First-principles data

According to sX-LDA, a (10$\bar{1}$0) slab of rhombohedral KYTe$_{2}$ (R$\bar{3}$m, rhombohedral) (5.1 Å slab) has an EA of 3.41 eV.
According to hybrid DFT (HSE06), a (1 0 1) slab of tetragonal W$_{5}$Mo$_{4}$ (I4/mmm, tetragonal) (11.9 Å slab) has a computed bandgap of 0.00 eV.
According to N12, the (311) surface of PtIn2 (Fm-3m) (3.8 Å film) has an electron work function of 3.50 eV.
According to DFT-PBEsol, Zr substituting for Ni (8-fold site) in rhombohedral Ti$_{3}$Ni$_{4}$ (R$\bar{3}$, rhombohedral) (x_Zr = 6.25%) has a density of states within about 0.4 eV of the Fermi energy of 0.953 states/eV per atom.
According to DFT (LDA), a (0 1 0) slab of monoclinic Ga$_{2}$BP$_{3}$ (Cm, monoclinic) (16.3 Å slab) has an EA of 5.12 eV.
According to DFT (r2SCAN), monoclinic GaAl$_{2}$Sb$_{3}$ (P2, monoclinic) has a unit cell dimension a of 6.168 Å, a lattice constant b of 6.170 Å and a lattice constant c of 9.730 Å.
At the DFT-PBEsol level, monoclinic Li$_{2}$SrCaMg$_{2}$Si$_{2}$N$_{6}$ (C2, monoclinic) shows a bulk modulus of 105 GPa.
At the DFT-PBEsol level, TaCo6Ge6 (P6/mmm) shows a bulk modulus of 205 GPa.
According to r²SCAN+D3(BJ), SiS2 (P21/c) has a unit cell dimension a of 6.194 Å, a lattice constant b of 7.798 Å and a lattice constant c of 5.842 Å.
At the vdW-DF-C09 level, a (10$\bar{1}$1) slab of rhombohedral Rh$_{3}$Sn$_{4}$ (R$\bar{3}$m, rhombohedral) (3.5 Å slab) shows an electron work function of 4.35 eV.
According to DFT-PBEsol, orthorhombic Cr$_{2}$Pd$_{2}$Ag$_{3}$Au (Fmmm, orthorhombic) has an E$_{form}$ of 0.13 eV per atom.
At the r²SCAN+rVV10 level, a neutral In vacancy (site 5 of 5) in Pd2Ni2AgIn5 (P3m1) (30-atom cell) shows a density of states within about 0.4 eV of the Fermi energy of 0.483 states/eV per atom.
At the hybrid DFT (HSE06) level, a neutral As-on-P antisite (site 1 of 2) in Ga3P2As (Cc) (36-atom cell, from the pure elements) (remark: doubtful: it includes the strain energy of another functional's geometry) shows an energy of formation of 0.16 eV.
At the rSCAN level, Ru substituting for Ge in ilmenite-type magnesium metagermanate (R$\bar{3}$, rhombohedral) (x_Ru = 12.5%) (remark: doubtful) shows a computed maximum gap around the Fermi energy of 1.870 eV. Experimentally, undoped MgGeO3 (Pbca) has an optical gap of 5.68 eV (polycrystal, 295 K, diffuse reflectance).
At the HISS level, a sheet of monoclinic In$_{3}$Ga$_{3}$STe$_{5}$ (Cm, monoclinic) (1-layer-thick film) shows a computed bandgap of 2.11 eV.
At the DFT-PBEsol level, a neutral Sn-on-Sr antisite in tetragonal Sr$_{2}$Ni$_{4}$SnSb$_{3}$ (P$\bar{4}$m2, tetragonal) (30-atom host supercell, chemical potentials taken from the elemental phases) shows an energy of formation of 2.46 eV.
According to PET-OMat-S (machine-learned potential), hexagonal Ru$_{6}$Ge$_{2}$Si (P$\bar{6}$2m, hexagonal) has an E$_{form}$ of -0.09 eV per atom.
According to DFT (r2SCAN), a neutral Mg-on-Ba antisite in BaMgAgGa (R3m) (32-atom cell, from the pure elements) has an energy of formation of 1.48 eV.
According to DFT (r2SCAN), trigonal TiTa$_{5}$Al$_{2}$C$_{4}$ (P$\bar{3}$m1, trigonal) has a unit cell dimension a of 3.084 Å and a lattice constant c of 19.02 Å.
At the hybrid DFT (HSE06) level, a (1 1 0) slab of orthorhombic ordered InP$_{0.5}$Sb$_{0.5}$ (Amm2, orthorhombic) (9.1 Å slab) shows a density of states within about 0.2 eV of the Fermi energy of 0.215 states/eV per atom.
At the hybrid DFT (HSE06) level, orthorhombic Cs$_{2}$MgZnAg$_{2}$S$_{4}$ (C222, orthorhombic) shows a strong optical absorption onset E$_{onset}$ at 10 μm⁻¹ of 4.173 eV, a power reflection coefficient at 589 nm of 12.99 %, a refractive index at a wavelength of 589 nm of 2.127, an extinction coefficient k at 589 nm of 0.000, a refractive index at a wavelength of 193 nm of 2.142 and an extinction coefficient k at 193 nm of 1.503.
At the DFT (LDA) level, a (1 0 0) slab of monoclinic PbSn$_{4}$Se$_{5}$ (C2/m, monoclinic) (12.2 Å slab) (remark: doubtful: the cells may differ in a second way, such as a distortion that only some of them made, so their differences needn't come from the stated change) shows an EA of 4.47 eV.
At the TM level, a (0 1 0) slab of monoclinic Ti$_{2}$Te$_{3}$ (C2/m, monoclinic) (3.7 Å slab) shows a computed minimum direct band gap of 0.220 eV.
At the MS-B86bl level, a (0 1 0) slab of orthorhombic TiTa$_{2}$Mo (Immm, orthorhombic) (4.6 Å slab) shows an electron work function of 4.43 eV.